Simulation summary

Task: estimate the HSEsol result for the (11-20) surface of In2GaSbAs2 (P3m1) (6.6 Å film).
Answer: electron affinity 4.38 eV

Task: estimate the LDA result for Si substituting for Al (next to 4 Ag and 8 Al) in AgAl3 (P4/mmm) (under -1% of biaxial strain in the (001) plane, 16.7% Si).
Answer: mean density of states in a window of roughly ±0.4 eV centred on EF 0.363 states/eV per atom

Q: What does PET-MAD-S 1.6 (machine-learned potential) give for arsenic substituting for germanium in CGeSi6 (R3, No. 146) (substituted fraction x = 1/4)?
A: The substitution energy is 0.05 eV.

Task: estimate the r2SCAN result for T′-Nd2CuO4 (I4/mmm).
Answer: cell volume per atom 13.2 Å^3/atom
Experimentally, it has a volume of 13.53 Å³/atom (diffraction).

Q: What does LDA+U give for a neutral Sn interstitial in Cu2CoSnS4 (I-42m) (32-atom cell) (remark: doubtful: the moment doesn't fit the electron count, so bands are partly filled on this k-mesh)?
A: The net μ_spin per cell is 1.222 μB and the largest local magnetic moment (spin contribution) is 2.110 μB.

Task: estimate the PBE result for a neutral Te-on-Ge antisite (site 2 of 2) in SnGe2SeTe2 (Cm) (24-atom cell, from the pure elements) (remark: doubtful: it includes the strain energy of another functional's geometry).
Answer: formation enthalpy 1.37 eV

Task: estimate the RPBE+D3 result for the (10-10) surface of wurtzite TeZn (15.1-Å-thick slab) (remark: doubtful: it includes the strain energy of another functional's geometry).
Answer: surface energy σ 0.32 J m-2
Experimentally, TeZn (F-43m) has a surface energy of 0.56 J/m² ((110) face, fracture energy, fracture experiments).

Task: estimate the PET-OMat-S+D3(BJ) (machine-learned potential) result for a neutral hydrogen interstitial in GaInS2 (P-6m2, No. 187) (pure-element reservoirs, 32-atom supercell).
Answer: formation enthalpy 0.64 eV

Q: What does PET-OMAD-S (machine-learned potential) give for Hf3N4Nb (C2/m, No. 12)?
A: The heat of formation is -1.76 eV/atom.

Q: What does BLYP give for the (110) surface of AsLiRh2 (Fm-3m, No. 225) (4.1-Å-thick slab)?
A: The E_vac − EF is 3.69 eV.

Task: estimate the PBE result for sulfur substituting for selenium (6-fold site) in Ba2Bi2O2Se3 (C2/m, No. 12) (substituted fraction x = 1/9) (remark: doubtful: it includes the strain energy of another functional's geometry).
Answer: substitution energy 0.04 eV

Task: estimate the r2SCAN+rVV10 result for a (001) thin film of MoPt2 (about 12 Å thick, with palladium in place of the outermost platinum).
Answer: E_vac − EF 5.20 eV

Task: estimate the PBE+D3(BJ) result for rock-salt InSe.
Answer: cell volume per atom 24.9 Å^3/atom

Task: estimate the MACE-MPA-0 (machine-learned potential) result for HfN2Zr (P-6m2, No. 187).
Answer: Hill shear modulus 150.2 GPa, Hill Young's modulus EH 375.1 GPa, C11 462.8 GPa, C12 138.9 GPa, C13 131.9 GPa and C33 507.3 GPa

Task: estimate the PBE result for the (001) surface of rock-salt ZrN (Fm-3m) (9.1 Å film).
Answer: mean density of states in a window of roughly ±0.2 eV centred on EF 0.443 states/eV per atom

Q: What does PBEsol give for the (11-20) surface of HgSSeZn (R3m, No. 160) (6.1-Å-thick slab)?
A: The surface energy σ is 0.35 J m-2.

Task: estimate the B3LYP result for magnesium substituting for scandium (4-fold site) in AlGaO6Sc2 (Cm, No. 8) (12.5% Mg-doped).
Answer: calculated widest band gap in the vicinity of the Fermi level 3.051 eV, calculated energy gap between occupied and unoccupied states 1.850 eV, net μ_spin per cell 1 μB and largest local magnetic moment (spin contribution) 0.744 μB

Task: estimate the HSE06 result for Al2NP (R3m, No. 160).
Answer: calculated energy gap between occupied and unoccupied states 0.160 eV

Task: estimate the r2SCAN+SOC result for the (110) surface of Cu2Sb2Sr (P4/nmm, No. 129) (6.8-Å-thick slab) (remark: doubtful).
Answer: mean density of states in a window of roughly ±0.2 eV centred on EF 0.402 states/eV per atom

Task: estimate the PBE+D3(BJ) result for a neutral Se-on-S antisite in WMoS2Se2 (P-6m2) (24-atom cell, from the pure elements).
Answer: formation enthalpy 0.45 eV

Q: What does LDA give for C3Hf4N (Pm-3m, No. 221)?
A: The mean density of states in a window of roughly ±0.4 eV centred on EF is 0.196 states/eV per atom.

Q: What does LDA give for CGe3Si4 (P3m1, No. 156)?
A: The cell volume per atom is 17.9 Å^3/atom.

Q: What does PET-OMAD-S (machine-learned potential) give for Al4Mg (C2/m, No. 12) (remark: without LO-TO splitting)?
A: The maximum zone-center phonon frequency (no LO-TO splitting) is 299 cm-1.

Q: What does r2SCAN give for Co3NiAg4Cu8 (P3m1)?
A: The cell volume per atom is 13.0 Å^3/atom.

Task: estimate the SevenNet-0 (machine-learned potential) result for the (010) surface of Si4TaW (Cmmm, No. 65) (11.9-Å-thick slab).
Answer: surface energy σ 1.19 J m-2

Task: estimate the PET-MAD-S 1.6 (machine-learned potential) result for Hf3S4Se4Zr (P3m1, No. 156) (remark: doubtful: it includes the strain energy of another functional's geometry).
Answer: heat of formation -1.68 eV/atom

Q: What does PBE give for the (11-20) surface of rhombohedral LiNbO3 (R3c, No. 161) (7.8-Å-thick slab)?
A: The average nearest-neighbor distance ⟨dNN⟩ is 1.879 Å, the extent of the slab's atomic coordinates along the surface normal is 8.146 Å and the minimum atomic pair distance r_min is 1.769 Å.

Task: estimate the rev-vdW-DF2 result for a (100) thin film of GeTe (about 12 Å thick, with lead in place of the outermost germanium).
Answer: calculated smallest direct gap 0.493 eV

Task: estimate the PBE result for a (110) film of AuIn (about 8 Å thick).
Answer: E_vac − EF 4.35 eV

Q: What does LAK give for a neutral nitrogen-on-carbon antisite in CN3Ti4 (P4/mmm, No. 123) (cell size N_atoms = 32)?
A: The mean density of states in a window of roughly ±0.4 eV centred on EF is 0.363 states/eV per atom.

Q: What does r2SCAN give for the (100) surface of D022 Al3Nb (I4/mmm, No. 139) (3.8-Å-thick slab)?
A: The surface energy σ is 2.15 J m-2.

Task: estimate the PBE result for GeO4Zr (Cmmm, No. 65).
Answer: lattice parameter a 6.602 Å, unit cell dimension b 6.750 Å, lattice constant c 3.086 Å, density 5.503 g/cm³, average nearest-neighbor distance ⟨dNN⟩ 1.963 Å and minimum atomic pair distance r_min 1.917 Å